First-principles data

Calculations on AlOCl (aluminum oxychloride) [Pmmn, orthorhombic] with rev-vdW-DF2 yield a formation energy of -2.6 eV per atom. When it is measured, the formation enthalpy is -794.8 kJ/mol (powder, 298 K, solution calorimetry). With r2SCAN+D4, we obtain for chalcopyrite silver aluminum sulfide [I-42d, tetragonal] a formation energy of -0.9 eV per atom. With SCAN, we obtain for K₂Mn(SO₄)₂·2H₂O [P-1, triclinic] a formation energy of -1.7 eV per atom. As measured, K2Mn(SO4)2(H2O)2 (phase not stated) has a formation enthalpy of -743.7 kcal/mol, or -1.697 eV/atom (298 K). With LAK, we obtain for AlH₃ (aluminum hydride) [R-3c, rhombohedral] a formation energy of -0.1 eV per atom. In experiments on it, the formation enthalpy is -2.73 kcal/mol (hexagonal, 298.15 K, decomposition calorimetry). With HSE06, corrected for spin-orbit coupling, we obtain for RbAg2SbS4 [P3221] a formation energy of -0.5 eV per atom. With PBE0, we obtain for cubic cesium silver bismuth bromide a formation energy of -1.3 eV per atom. Calculations on HoAu2 [I4/mmm] with BLYP yield a formation energy of -1.0 eV per atom. Calculations on InBr3 [C2/m] with optB88-vdW yield a formation energy of -0.8 eV per atom. Experiment gives it a formation enthalpy of -406.3 kJ/mol (298 K). Calculations on δ-TaN [Fm-3m] with r2SCAN-L yield a formation energy of -0.9 eV per atom. Experimentally, TaN (hexagonal) has a formation enthalpy of -251 kJ/mol, or -1.3 eV/atom (298 K). Calculations on pyrochlore Sn₂Ta₂O₇ with r2SCAN0 yield a formation energy of -2.3 eV per atom. Calculations on A15 V₃Ir with HSEsol yield a formation energy of -0.6 eV per atom. With BLYP, we obtain for monoclinic tungsten dioxide a formation energy of -2.1 eV per atom. As measured, it has a formation enthalpy of -589.5 kJ/mol (monoclinic, 298 K).